## C [Fmmm]
rVV10 results
lowest zone-center optical phonon frequency (negative if imaginary): 861.1 cm-1

## LiNbO3-type MnSnO3
DFT-PBE results
remark: not the ground state
formation energy: -1.58 eV per atom

## NaLiTe2 [P63/mmc, #194]
DFT (LDA) results
formation energy: -0.69 eV per atom

## NbVO4 [Cmmm, #65], uniaxially strained by +2.25% along [001]
DFT (r2SCAN) results
a-axis lattice constant: 6.504 Å
b-axis length: 6.599 Å
c-axis lattice parameter: 3.086 Å
calculated density: 5.210 g/cm^3
average nearest-neighbor distance: 1.984 Å
shortest center-to-vertex distance in the Nb coordination polyhedron: 1.961 Å

## HfTi3O8 [Cmmm], +2% uniaxial strain along [100], other dimensions held
GFN1-xTB (tight binding) results
remark: doubtful
conduction-band effective mass: 3.87 m_e

## WVSe3Te, sheet
DFT (LDA) results
density of states within about 0.2 eV of the Fermi energy: 0.689 states/eV per atom
largest on-site spin moment: 0.000 μB

## Ta2AgCu3 [P3m1, #156]
WC results
density of states within about 0.2 eV of the Fermi energy: 0.640 states/eV per atom

## Li2In2SSe3 [C2, #5]
DFT (LDA) results
calculated energy band gap: 1.66 eV

## AsVSe4 [P-6m2]
PBE+D3(BJ) results
formation energy: -0.25 eV per atom

## PbNi3S4 [Pmmm, #47]
DFT (LDA) results
formation energy: -0.37 eV per atom

## Zr8Mo4CN3 [P-3m1, #164]
DFT (r2SCAN) results
average volume per atom: 16.1 A^3/atom

## YScInN3 [P3m1], +4.5% shear strain between [11-20] and [1-100]
DFT-PBE results
calculated smallest direct gap: 1.850 eV

## rock-salt NbC
DFT (LDA) results
average volume per atom: 11.0 A^3/atom
lab value: volume 11.16 Å³/atom (diffraction)

## W2SSe3 [P-3m1, #164], pressurized to 0.5 GPa
GFN1-xTB (tight binding) results
average volume per atom: 18.2 A^3/atom

## InSc3O6 [Cm, #8]
SevenNet-l3i5 (machine-learned potential) results
B0: 143 GPa

## Cs2HfI6 [Fm-3m, #225]
DFT-PBE results
calculated density: 4.623 g/cm^3
average nearest-neighbor distance: 3.174 Å
a-axis lattice constant: 12.01 Å
average distance from the Hf site to its 6 nearest neighbors: 2.867 Å
lab value: a = 11.609 Å (K2PtCl6 type)

## Co2NiCu2 [Imm2, #44], +0.5% (010) biaxial strain
MACE-MPA-0 (machine-learned potential) results
average volume per atom: 11.4 A^3/atom

## Cu3Ge [Pm-3m, #221]
DFT-PBE results
elastic stiffness coefficient c44: 48.95 GPa
polycrystalline Poisson's ratio ν (Hill average): 0.351
longitudinal wave speed cL in a polycrystal: 4.603 km/s
transverse sound velocity vt of the polycrystalline aggregate: 2.203 km/s
Debye temperature from elastic constants: 314.2 K

## RuNiAl2 [P4/mmm], +3% biaxial strain in the (001) plane
DFT-PBEsol results
a-axis lattice constant: 3.062 Å
c-axis lattice parameter: 5.560 Å
calculated density: 6.806 g/cm^3
average nearest-neighbor distance: 2.571 Å
shortest center-to-vertex distance in the Ru coordination polyhedron: 2.569 Å
longest center-to-vertex distance in the Ru coordination polyhedron: 3.062 Å

## HfVN2 [P4/mmm], spins ferromagnetic
DFT (LDA) results
density of states within about 0.4 eV of the Fermi energy: 0.753 states/eV per atom
largest on-site spin moment: 0.004 μB

## MnFe2Co2 [Fmmm], +0.75% biaxial strain in the (001) plane
DFT-PBEsol results
net magnetization: 2.01 Bohr magnetons per atom

## BaFCl [P4/nmm, #129], -1.5% (100) biaxial strain
HSE06@PBE results
calculated energy band gap: 6.81 eV

## ThCr2Si2-type BaNi2As2, uniaxially strained by -2.4% along [110]
DFT-PBEsol results
mean transverse normal strain: 1.034 %

## RhAg3Sn4 [P2/m, #10]
DFT-PBEsol results
calculated density: 8.776 g/cm^3
average nearest-neighbor distance: 2.722 Å
a-axis lattice constant: 5.558 Å
b-axis length: 4.190 Å
c-axis lattice parameter: 7.324 Å
∠(a, c) of the conventional cell: 90.59 °